DFT results

| Crystal | Space group | System | Functional | Remark | Volume [A^3/atom] | experiment |
|---|---|---|---|---|---|---|
| GeSi5C5Sn | Pmm2 | - | DFT (PBEsol) | - | 13 | - |
| HfSi5N8 | No. 82 | - | vdW-DF3-opt2 | - | 11 | - |
| YGeTaO6 | No. 149 | -3% isotropic strain within the (0001) plane | N12 | - | 12 | - |
| fcc nickel | - | under uniaxial strain of +0.75% in the [111] direction | TPSS | - | 11 | unstrained Ni (Fm-3m): volume 10.94 Å³/atom (293 K, diffraction) |
| CrAs2Se6 | R3 | +1.6% biaxial strain in the (0001) plane | r2SCAN+rVV10 | - | 26 | - |
| Au5Al | No. 59 | - | MACE-MPA-0 (machine-learned potential) | - | 18 | - |
| Ba4Au2AsP | No. 10 | - | PET-OMat-S+D3(BJ) (machine-learned potential) | - | 37 | - |
| Ta6W | No. 12 | +3% isotropic strain within the (010) plane | DFT (r2SCAN) | - | 18 | - |
| Ti2TaIr | No. 123 | - | BEEF-vdW | - | 16 | - |
| dipotassium oxide | No. 166 | - | r2SCAN+D3(BJ) | - | 22 | K2O (Fm-3m): volume 22.22 Å³/atom (diffraction) |
| SrCaPt2O6 | No. 12 | - | DFT (PBEsol) | - | 12 | - |
| ScFeGe | No. 139 | antiferromagnetic order between adjacent (100) planes | SOGGA11 | - | 17 | - |
| W2B | I4/mcm | - | PET-OMAD-S (machine-learned potential) | - | 12 | volume 12.26 Å³/atom (diffraction) |
| Zr3ScS4 | Pm-3m | - | DFT (r2SCAN) | - | 18 | - |
| RbH2I | No. 59 | - | rev-vdW-DF2 | doubtful | 29 | - |
| Co2PdFe4 | No. 107 | -1.6% isotropic strain within the (110) plane | DFT (PBEsol) | - | 11 | - |
| InMnVF6 | P312 | -2.4% uniaxial strain along [11-20] | DFT (r2SCAN) | - | 17 | - |
| Sc2CoGaGe | No. 12 | - | MACE-MPA-0 (machine-learned potential) | - | 17 | - |
| V4CuNi3 | No. 42 | -1.5% isotropic strain within the (001) plane | DFT (PBEsol) | - | 11 | - |
| Ti2Co2SiGe | No. 6 | Pm-type order, 58% pairs of dissimilar atoms | DFT (r2SCAN) | - | 13 | - |
| HfRhSn | No. 62 | - | PET-OMAD-S (machine-learned potential) | - | 19 | - |
| Au3Al | No. 71 | - | r2SCAN+rVV10 | - | 17 | - |
| VCo3 | No. 194 | -2% isotropic strain within the (10-10) plane | MEAM (force field) | - | 11 | unstrained VCo3 (P6/mmm): volume 11.21 Å³/atom (diffraction) |
| AuSn4InSb4 | P2 | at 4.5 GPa | PET-OMAD-S (machine-learned potential) | - | 25 | - |